BiFeO [P2/c] / r2SCAN+rVV10 / net moment 0.00 μB per atom
Y8Ir [P-62m, no. 189], Mössbauer hyperfine parameters of 193Ir / DFT-r2SCAN / quadrupole splitting (Ir) 3.48 mm/s / field gradient Vzz (Ir) 22.5 ×10²¹ V/m² / field gradient's asymmetry (Ir) 0.00
Rb2CdNp3S8 [Cm] / r2SCAN+rVV10 / net moment 0.64 μB per atom
niocalite (Ca7NbSi4O17F), O-on-F antisite (O_F) / r2SCAN with HSE06 band edges / unpaired electrons (charge +1) 0.00 / unpaired electrons (charge 0) 1 / unpaired electrons (charge -1) 0.00
B2 YbZn [Pm-3m, no. 221] / DFT-r2SCAN / resistivity at 300 K 12.0 μΩ cm
SrOs2F11 [I4/mcm, no. 140] / DFT-r2SCAN / quadrupole coupling size (Os) 369 MHz / highest NQR line (Os) 211 MHz
CsTa3O6(SeO3)2 [P-3m1, no. 164], O self-interstitial (O_i) / r2SCAN with HSE06 band edges (remark: further charges may be stable) / zero phonon line (hole capture at charge -1) 2.29 eV
V12CrGe3 [Pmmm, no. 47] / r2SCAN+SOC / magnetic anisotropy constant 0.0092 MJ/m³ / magnetic anisotropy energy 0.012 meV per magnetic atom
O-Nb glass (28.6 at.% Nb, balance O), O vacancy (V_O), mean of the individual site values / DFT-HSE06 (remark: this method failed its lab check; a learned potential made the glass; only 1 of 6 sites gave a value) / effective correlation energy U (charge 0) 0.40 eV
sulvanite Cu3VS4, at the r²SCAN equilibrium geometry / G0W0@r2SCAN / theoretical band gap 1.98 eV [experiment: band gap 1.3 eV (infrared absorption edge)]
Ba3Mg2Ga4 [C2/m, no. 12] / DFT-r2SCAN / theoretical band gap 0.00 eV
Sr2BiIrO6 [R-3, no. 148] / DFT-r2SCAN / field gradient Vzz (Bi) -1.96 ×10²¹ V/m²